DFT results

In the lab, Ni (Fm-3m) shows a C12 of 152 GPa (single crystal, 298 K), a C44 of 118.5 GPa (single crystal, 298 K, demagnetised) and an ordered moment of 0.6 μB (fcc, for Ni, 0 K, neutron diffraction).
Task: estimate the r2SCAN result for Ni [Fm-3m].
Answer: elastic tensor component C12 174.4 GPa, elastic tensor component C44 151.1 GPa and highest spin moment of any atom 0.787 μ_B

As measured, Co (Fm-3m) has a C12 of 160 GPa (298 K), a C44 of 92 GPa (298 K) and a Poisson's ratio of 0.337 (β (fcc), 298 K). As measured, Co (P63/mmc) has a longitudinal speed of sound of 5.73 km/s (polycrystal) and a transverse speed of sound of 3000 m/s, or 3 km/s. As measured, Co (cubic close-packed (fcc), nanocrystalline, Fm-3m) has an ordered moment of 1.8 μB (film, 21.6 nm, for Co, 300 K, SQUID magnetometry).
Task: estimate the LDA result for Co [Fm-3m].
Answer: elastic tensor component C12 207.2 GPa, elastic tensor component C44 178.8 GPa, highest spin moment of any atom 1.441 μ_B, ν_VRH 0.290, polycrystalline P-wave velocity 6.579 km/s and polycrystalline transverse sound velocity 3.579 km/s